How well do first-principles methods describe Tl2Mn2O7 (Fd-3m)?

Lattice constant a. Calculations give 10.08 Å with PBE+U. Experiment gives 9.891 Å, 9.89 Å and 9.892 Å (single crystal, 296 K, single-crystal X-ray diffraction).

Band gap. Calculations give 0.00 eV with r2SCAN, 0.22 eV with r²SCAN+U, 1.19 eV with HSE06 and 0.95 eV with PBEsol with ACBN0's U's. Experiment gives 1.6 eV (optical gap, pyrochlore, 295 K, approximate, from onset of optical conductivity, reflectivity Kramers-Kronig analysis).

Net moment. Calculations give 0.545 μB/atom with r2SCAN, 0.545 μB/atom with r²SCAN+U, 0.545 μB/atom with HSE06 and 0.544 μB/atom with PBE+U. Measurements give 0.498 μB (saturation moment per atom, pyrochlore).